Computed values

TaO₂ [I4₁/amd, No. 141], at 6 GPa; PET-OMAD-S (machine-learned potential); volume 11.3 Å³/atom [observed: TaO2 (I41/a) at ambient pressure: volume 11.31 Å³/atom (diffraction)]